{"formula": "2Ha-tantalum diselenide", "xc": "r²SCAN+D3(BJ)", "lattice constant a [Å]": 3.447, "unit-cell edge length c [Å]": 12.98, "observed": "a = 3.437 Å (2H)"}
{"formula": "Mo2S2SeTe", "case": "phosphorus at the sulfur position (PS) (site 1 of 2) in a sheet, substituted fraction x = 1/12", "xc": "DFT-r2SCAN", "lattice constant a [Å]": 3.319, "unit-cell parameter b [Å]": 5.711, "thickness excluding van der Waals radii [Å]": 3.521, "avg. dopant–NN distance (3 neighbors) [Å]": 2.414, "change in the in-plane area per atom [%]": 0.392}
{"formula": "YbPdTl", "sg": "P31m, #157", "case": "zinc at the thallium position (ZnTl), substituted fraction x = 1/9", "xc": "DFT-r2SCAN", "lattice constant a [Å]": 7.692, "unit-cell edge length c [Å]": 3.869, "avg. dopant–NN distance (4 neighbors) [Å]": 2.694, "relative change in volume per atom [%]": -1.417}
{"formula": "MnBiS2Cl", "sg": "Pnma, #62", "xc": "DFT-HSE06", "remark": "not the ground state", "lattice constant a [Å]": 9.533, "unit-cell parameter b [Å]": 3.890, "unit-cell edge length c [Å]": 12.46, "mass per unit volume [g cm⁻³]": 5.225, "average nearest-neighbor distance ⟨d_NN⟩ [Å]": 2.562, "minimum interatomic distance [Å]": 2.554, "observed": "a = 9.502, b = 3.88, c = 12.305 Å (diffraction, on the paper's own axes)"}
{"formula": "wolframite-type ScTaO4", "sg": "P2/c", "xc": "DFT-r2SCAN", "lattice constant a [Å]": 4.816, "unit-cell parameter b [Å]": 5.703, "unit-cell edge length c [Å]": 5.125}
{"formula": "YSc6InN8", "sg": "R3m, #160", "xc": "DFT-r2SCAN", "lattice constant a [Å]": 3.237, "unit-cell edge length c [Å]": 63.13}
{"formula": "Sc3RuAg2", "sg": "P4/mmm, #123", "xc": "DFT-r2SCAN", "lattice constant a [Å]": 3.277, "unit-cell edge length c [Å]": 10.42}
{"formula": "Zr8C4O3", "sg": "C2/m", "case": "Ge substituting for C (site 3 of 3), 1 in 8", "xc": "DFT-r2SCAN", "lattice constant a [Å]": 9.412, "unit-cell parameter b [Å]": 9.482, "unit-cell edge length c [Å]": 6.653, "avg. dopant–NN distance (6 neighbors) [Å]": 2.518, "relative change in volume per atom [%]": 4.444}
{"formula": "Ni6Zn2C", "sg": "P4/mmm, #123", "case": "boron at the carbon position (BC), substituted fraction x = 1/4", "xc": "DFT-PBEsol", "lattice constant a [Å]": 3.718, "unit-cell edge length c [Å]": 6.873, "avg. dopant–NN distance (6 neighbors) [Å]": 1.886, "relative change in volume per atom [%]": 0.362}
{"formula": "RbClF", "sg": "I4/mmm, #139", "xc": "DFT-r2SCAN", "lattice constant a [Å]": 3.977, "unit-cell edge length c [Å]": 18.70}
{"formula": "Ag5PO4Se", "sg": "P4/nmm", "case": "Si substituting for P, 1 in 4", "xc": "DFT-r2SCAN", "lattice constant a [Å]": 6.881, "unit-cell edge length c [Å]": 7.246, "avg. dopant–NN distance (4 neighbors) [Å]": 1.640, "relative change in volume per atom [%]": -0.320}
{"formula": "Hf2Nb2In", "sg": "I4/mmm", "case": "Ag substituting for In, 1 in 5", "xc": "DFT-r2SCAN", "lattice constant a [Å]": 3.415, "unit-cell edge length c [Å]": 17.25, "avg. dopant–NN distance (14 neighbors) [Å]": 3.208, "relative change in volume per atom [%]": -0.760}
{"formula": "MgHgSeTe", "sg": "Pmm2, #25", "case": "antimony at the tellurium position (SbTe), substituted fraction x = 1/8", "xc": "DFT-r2SCAN", "lattice constant a [Å]": 4.455, "unit-cell parameter b [Å]": 4.452, "unit-cell edge length c [Å]": 6.272, "avg. dopant–NN distance (4 neighbors) [Å]": 2.747, "relative change in volume per atom [%]": 0.037}
{"formula": "Ca3Pt8In", "sg": "R3m, #160", "xc": "DFT-r2SCAN", "lattice constant a [Å]": 5.391, "unit-cell edge length c [Å]": 26.40}
{"formula": "Y3PO3", "sg": "P-1, #2", "xc": "DFT-r2SCAN", "lattice constant a [Å]": 3.699, "unit-cell parameter b [Å]": 6.664, "unit-cell edge length c [Å]": 10.32}
{"formula": "Zr3CuAl3Si2", "sg": "P-62m, #189", "xc": "DFT-r2SCAN", "lattice constant a [Å]": 6.737, "unit-cell edge length c [Å]": 3.794, "mass per unit volume [g cm⁻³]": 5.283, "average nearest-neighbor distance ⟨d_NN⟩ [Å]": 2.581, "minimum interatomic distance [Å]": 2.525}
{"formula": "RbMg4Sb3", "sg": "P4/mmm, #123", "xc": "DFT-PBEsol", "lattice constant a [Å]": 4.687, "unit-cell edge length c [Å]": 11.11}
{"formula": "AgBC4N4 (silver tetracyanoborate)", "sg": "P-43m, #215", "case": "rhenium at the silver position (ReAg), substituted fraction x = 1/4", "xc": "DFT-r2SCAN", "lattice constant a [Å]": 5.655, "avg. dopant–NN distance (4 neighbors) [Å]": 1.938, "relative change in volume per atom [%]": -4.551}
{"formula": "Hf3Zr3VBi2", "sg": "P31m, #157", "case": "tantalum at the zirconium position (Ta_{Zr}), substituted fraction x = 1/9", "xc": "DFT-r2SCAN", "lattice constant a [Å]": 7.815, "unit-cell edge length c [Å]": 3.768, "avg. dopant–NN distance (13 neighbors) [Å]": 3.264, "relative change in volume per atom [%]": -0.856}
{"formula": "SnGe6Si", "sg": "Cm, #8", "case": "boron at the silicon position (BSi), substituted fraction x = 1/4", "xc": "DFT-PBEsol", "lattice constant a [Å]": 14.95, "unit-cell parameter b [Å]": 4.015, "unit-cell edge length c [Å]": 6.951, "avg. dopant–NN distance (4 neighbors) [Å]": 2.202, "relative change in volume per atom [%]": -2.775}
{"formula": "Sr2Ti2Bi2OF2", "sg": "I4/mmm, #139", "xc": "DFT-r2SCAN", "lattice constant a [Å]": 4.107, "unit-cell edge length c [Å]": 21.66, "mass per unit volume [g cm⁻³]": 6.753, "average nearest-neighbor distance ⟨d_NN⟩ [Å]": 2.443, "minimum interatomic distance [Å]": 2.053, "observed": "a = 4.118 Å"}
{"formula": "Hf2Ni2Au", "sg": "P4/mbm", "xc": "DFT-r2SCAN", "lattice constant a [Å]": 6.943, "unit-cell edge length c [Å]": 3.265, "mass per unit volume [g cm⁻³]": 14.16, "average nearest-neighbor distance ⟨d_NN⟩ [Å]": 2.560, "average distance d_avg from Hf to the 6 nearest atoms [Å]": 2.626}
{"formula": "6H-Ba3CaRu2O9", "xc": "DFT-r2SCAN", "remark": "not the ground state", "lattice constant a [Å]": 5.913, "observed": "a = 5.9, c = 14.57 Å (diffraction)"}
{"formula": "MgGa2SnN4", "sg": "I-42m, #121", "case": "niobium at the tin position (NbSn), substituted fraction x = 1/4", "xc": "DFT-r2SCAN", "lattice constant a [Å]": 4.658, "unit-cell edge length c [Å]": 9.337, "avg. dopant–NN distance (4 neighbors) [Å]": 1.967, "relative change in volume per atom [%]": 0.452}